Calculated properties

We ran HSE06 on CdMn2Cl6 (No. 162) (remark: without spin-orbit coupling) and found that its Nv*K* (electrons, HSE06) is 0.9, its minimum eigenvalue of the electron effective mass tensor at the HSE06 level is 0.50 m_e, its HSE06 conduction-band effective mass in the heavy-mass direction is 0.71 m_e, its minimum vertical separation between the two lowest conduction bands near the CBM (HSE06) is 0.47 eV, its assured Nv*K* for electrons (HSE06) is 0.9 and its assured DOS mass md* for electrons from HSE06 is 0.48 m_e.
When BaTi2O5 (BT2) (No. 5) is calculated with r2SCAN+rVV10, the atomic volume is 12.6 Å³/atom. When it is measured, the volume is 12.70 Å³/atom (293 K, diffraction).
We ran HSE06 on Ba3Sn2O7 (I4/mmm) and found that its computed minimum direct band gap is 3.87 eV and its computed Eg (with SOC) is 3.54 eV.
We ran r2SCAN+rVV10 on Ca4SmO(BO3)3 (samarium calcium oxoborate) (No. 8) and found that its E_f is -3.26 eV per atom.